DFT results

formula  space group  case  experiment  functional  remark  result
GaSBr  Pmn21  sheet, 3 layers  -  rVV10  -  conduction band minimum below the vacuum level 4.83 eV
Pb2HfTiO6  Cm  neutral Pb interstitial, 30-atom cell  -  HSE06  doubtful: the cell, or its vacuum, may be too small for this result  calculated max. energy gap near E_F 1.205 eV; calculated gap between the highest occupied and lowest unoccupied levels 0.000 eV
V₄MoSSe₉  R3m, No. 160  neutral missing Se atom (site 3 of 9), periodic cell with 45 atoms  -  HSE06+D3(BJ)  -  total magnetization of the cell 14.01 μB; maximum local spin moment 1.887 μB
Hf₂N₂Se  P6₃/mmc, No. 194  Ge at the N position, 1/16 substitution  -  PBE0-1/3  doubtful  calculated max. energy gap near E_F 1.580 eV; calculated gap between the highest occupied and lowest unoccupied levels 1.580 eV
InPd₅Se  P4/mmm, No. 123  S at the Se position, 1/4 substitution  -  r2SCAN  -  average DOS within approximately ±0.4 eV of the Fermi level 0.405 states/eV per atom
AcOH  F-43m  -  -  HSE06  -  calculated band gap 4.90 eV
Mo₆Nb₅Ti  Immm, No. 71  neutral missing Mo atom (next to 7 Nb and 1 Ti), periodic cell with 24 atoms  -  TASK  -  average DOS within approximately ±0.4 eV of the Fermi level 0.869 states/eV per atom
(100)-oriented Ag₂Pd₅La surface  I4/mmm, No. 139  film 10.4 angstroms in thickness  -  HSE06  doubtful  average DOS within approximately ±0.2 eV of the Fermi level 0.195 states/eV per atom
(101)-oriented InY₈Se₄ surface  I4/m, No. 87  film 11.3 angstroms in thickness  -  HISS  -  E_vac − E_F 3.03 eV
Pd₂CaSiP  I4mm, No. 107  -  -  PBEsol  -  softest optical mode frequency at q = 0 (negative if unstable) 97.28 cm-1
baddeleyite TiO₂  -  Cu at the Ti position, 1/8 substitution  undoped TiO2 (phase not stated): band gap = 3.0 eV (298 K)  PBEsol  -  calculated max. energy gap near E_F 1.735 eV; calculated gap between the highest occupied and lowest unoccupied levels 0.249 eV
orthorhombic AlLuO₃  -  -  a = 5.332 Å (on the paper's own axes), density = 8.34 g/cm³ (perovskite, single crystal)  r2SCAN  -  lattice constant a 5.331 Å; lattice constant b 7.310 Å; c-axis lattice parameter 5.104 Å; D_calc 8.346 g cm⁻³; ⟨d_NN⟩ 1.960 Å; separation of the closest pair of atoms 1.896 Å
Ti₃Ta₄C₇  R3m, No. 160  -  -  PET-MAD-S 1.6 (machine-learned potential)  -  elastic stiffness coefficient c44 203.1 GPa; polycrystalline Poisson's ratio ν (Hill average) 0.229
L12 Cu₃Pd  Pm3̄m, No. 221  Ta at the Pd position, 1/8 substitution  -  r2SCAN  -  average DOS within approximately ±0.4 eV of the Fermi level 0.393 states/eV per atom
Cu₂SiS₃  Cmc2₁, No. 36  Sb at the Cu position, 1/12 substitution  -  PBEsol  -  substitution energy 2.71 eV
Hf2Zn2Ga  Cmmm  (110) surface, 4.0 Å film  -  HSE12+SOC  -  calculated band gap 0.00 eV
AlZn₂Y₄Mg  R3̄m, No. 166  -  -  PET-OMat-S (machine-learned potential)  -  softest optical mode frequency at q = 0 (negative if unstable) 75.75 cm-1
CaSn4Se6  -  (100) film, about 9 Å thick (on the ordered crystal's own axes), with Te for the outermost Se  -  HSEsol  -  calculated band gap 0.00 eV
WRuNi2  I-4m2  (100) surface, 5.5 Å film  -  GAM  -  calculated band gap 0.00 eV
PrNi2Ge2  I4/mmm  La substituting for Pr, 1 in 5  -  MACE-MPA-0 (machine-learned potential)  -  substitution energy -0.03 eV
CsLiPbSe2  -  (001) film, about 10 Å thick (on the ordered crystal's own axes)  -  HSE06  -  IP 4.11 eV
CuIr₂Sc₄Mg  R3̄m, No. 166  neutral antisite Ir on the Sc sublattice (next to 1 Cu, 4 Ir, 3 Mg and 6 Sc), periodic cell with 32 atoms  -  r2SCAN  -  mean outward displacement of first-shell atoms from the defect site -0.059 Å; greatest distance moved by any host atom 0.705 Å
Al₂Mn₂WCrMo₂  P4̄m2, No. 115  -  -  LDA  -  magnetization M 0.19 μB per atom
LaRh2Cu4  I4/mmm  neutral Rh-on-Cu antisite, 28-atom cell  -  PBEsol  -  average DOS within approximately ±0.4 eV of the Fermi level 0.780 states/eV per atom